bcc Ag, P = 2.5 GPa
functional: r²SCAN
electronic DOS in a window of about ±0.2 eV centered on the Fermi energy: 0.269 states/eV per atom
average v_F: 14.44 10⁵ m/s

orthorhombic Ge2MoSi2Ti (space group F222, no. 22)
functional: vdW-DF3-opt2
electronic DOS in a window of about ±0.2 eV centered on the Fermi energy: 0.417 states/eV per atom

cubic In2Zn (space group Fm-3m, no. 225)
functional: OFR2
electronic DOS in a window of about ±0.2 eV centered on the Fermi energy: 0.358 states/eV per atom

ZnAl2O4 (space group I41/amd), on the lattice of ZnV2O4
functional: GGA-PBEsol
median of the energy distribution of optical transitions: 10.79 eV

rhombohedral Be2MgS5Zn2 (space group R3m, no. 160), -3% (10-10) biaxial strain
functional: HSE
calculated E_g (direct): 4.090 eV
elastic strain energy: 17.09 meV per atom
mean in-plane stress (negative in compression): -4.934 GPa

monoclinic PPdPt2Te (space group P21/m, no. 11)
functional: LDA
remark: doubtful: it includes the strain energy of another functional's geometry
E_f: -0.2 eV per atom

cubic Ag4BaSn (space group F-43m, no. 216)
functional: GGA-PBEsol
Hill shear modulus: 26.00 GPa
Young's modulus (Voigt–Reuss–Hill average): 69.57 GPa
single-crystal elastic constant C11: 96.26 GPa
single-crystal elastic constant C12: 59.17 GPa
single-crystal elastic constant C44: 32.60 GPa
Hill-averaged Poisson ratio: 0.338

orthorhombic AgC4N3 (space group Ima2, no. 46), P = 2 GPa
functional: rev-vdW-DF2
calculated E_g (direct): 3.311 eV

anticotunnite GeMg2, -0.8% (001) biaxial strain
functional: TASK
electronic DOS in a window of about ±0.4 eV centered on the Fermi energy: 0.063 states/eV per atom

tetragonal AlCo4Ti5 (space group P4/mmm, no. 123), -2% (110) biaxial strain
functional: PBEsol+SOC
remark: doubtful
net magnetic moment μ: 0.2 μB per atom

tetragonal AuBa6Cd (space group I4/mmm, no. 139)
functional: WC
electronic DOS in a window of about ±0.2 eV centered on the Fermi energy: 1.061 states/eV per atom

Na2ScSbS4 (space group P2/m)
functional: HSE
calculated E_g (direct): 2.253 eV

SnPtSe4 (space group C2/m)
functional: HSE
strong-absorption edge at α = 10 × 10⁴ cm⁻¹: 1.829 eV
R(589 nm): 44.41 %
real refractive index (589 nm): 4.651
imaginary part of the refractive index at 589 nm: 1.238
real refractive index (193 nm): 2.134
imaginary part of the refractive index at 193 nm: 2.094

trigonal GeMoSi (space group P3212, no. 153), +1.5% (11-20) biaxial strain
functional: r²SCAN
unit-cell parameter a: 4.739 Å
length of lattice vector c: 6.780 Å
density: 7.516 g/cm³
average nearest-neighbor distance: 2.629 Å
distance from germanium to the closest atom in its first coordination shell: 2.625 Å
longest Ge–neighbour distance in the first coordination sphere: 2.787 Å

monoclinic N5Ti4 (space group C2/m, no. 12)
functional: HSE
electronic DOS in a window of about ±0.2 eV centered on the Fermi energy: 0.170 states/eV per atom

rhombohedral Fe3Mn (space group R-3m, no. 166), uniaxially strained by -1.2% along [0001]
functional: GGA-PBEsol
average lateral strain: 0.300 %

GaVO4 (space group Cmmm)
functional: r²SCAN
calculated E_gap: 0.7 eV

tetragonal Ga2PtSiSr (space group I4mm, no. 107), P = 10 GPa
functional: r²SCAN
V/N: 18 Å³/atom

tetragonal Al5CoPt4 (space group P4/mmm, no. 123), [001], [100] shear strain component = +3%
functional: r²SCAN
calculated E_gap: 0.0 eV

monoclinic C8H18N2O4 (space group C2/m, no. 12), P = 4 GPa
functional: PET-OMat-S+D3(BJ) (machine-learned potential)
lowest zone-centre optic mode frequency (negative when imaginary): -49.71 1/cm

Tl2InBr4Cl (space group I4mm)
functional: CAM-B3LYP
calculated E_g (direct): 6.672 eV

monoclinic C7H7NO2Te4 (space group P21/c, no. 14)
functional: r²SCAN+D3(BJ)
mean Te-site bond distance (CN = 2): 2.096 Å

BaSrY2O5 (space group P-1), P-1 order with 100% unlike pairs
functional: TM
orientationally averaged effective hole mass (harmonic average): 1.444 m_0

MgCd2Zn4Te7 (space group R3m), -0.75% biaxial strain in the (0001) plane
functional: r²SCAN
unit-cell parameter a: 4.404 Å
length of lattice vector c: 77.06 Å
density: 5.402 g/cm³
average nearest-neighbor distance: 2.679 Å
distance from tellurium to the closest atom in its first coordination shell: 2.643 Å
longest Te–neighbour distance in the first coordination sphere: 2.822 Å

orthorhombic Cu2Se3 (space group Immm, no. 71)
functional: HSE
E_f: 0.0 eV per atom

orthorhombic Mo4Pd3Pt (space group Fmm2, no. 42)
functional: MACE-MPA-0 (machine-learned potential)
E_f: -0.1 eV per atom

cubic CoGaRuV (space group F-43m, no. 216)
functional: HSE
V/N: 13 Å³/atom

orthorhombic Al2Ni8P (space group Immm, no. 71)
functional: PET-OMat-S (machine-learned potential)
Hill shear modulus: 62.01 GPa
Young's modulus (Voigt–Reuss–Hill average): 166.4 GPa
Hill-averaged Poisson ratio: 0.342
longitudinal sound velocity v_l (polycrystalline): 5.946 km/s
polycrystalline transverse sound velocity: 2.916 km/s
Debye temperature from elastic wave velocities: 432.2 K

rhombohedral Cl2Sr (space group R-3m, no. 166)
functional: PBE0
calculated E_gap: 7.2 eV
experiment: Cl2Sr (Fm-3m): band gap = 7.5 eV (Cl K and L2)

orthorhombic CaInLaTe3 (space group Cmcm, no. 63)
functional: HSE
calculated E_gap: 1.7 eV

monoclinic Ge2S2Sb2Te3 (space group Cm, no. 8), lattice parameters set to Sn2Sb2Te3S2 values
functional: HSE
calculated E_g (direct): 0.236 eV

rhombohedral CN3Nb2Zr2 (space group R-3m, no. 166)
functional: PET-MAD-S 1.6 (machine-learned potential)
Hill shear modulus: 133.2 GPa
Young's modulus (Voigt–Reuss–Hill average): 338.6 GPa
single-crystal elastic constant C11: 412.9 GPa
single-crystal elastic constant C12: 152.9 GPa
single-crystal elastic constant C13: 170.1 GPa
single-crystal elastic constant C33: 401.8 GPa